Task: estimate the TPSSh result for C16H24Cl4CuN2 (space group C2).
Answer: net moment 0.0 μB per atom

Task: estimate the DFT (PBEsol) result for alpha-cristobalite GeO2 (space group P41212).
Answer: lowest optical phonon at the zone centre (negative if imaginary) 71.25 cm⁻¹, mean electronic relative permittivity 2.959, long-wavelength refractive index (mean over directions) 1.720 and birefringence (extraordinary less ordinary index) -0.008
As measured, GeO2 (P42/mnm) has an electronic permittivity of 4.1 (in the basal plane). As measured, GeO2 (hexagonal, P3121) has a size of the birefringence of 0.04. As measured, GeO2 (phase not stated) has a refractive index of 2.016 (at 589 nm, cation coordination 6, mean if anisotropic).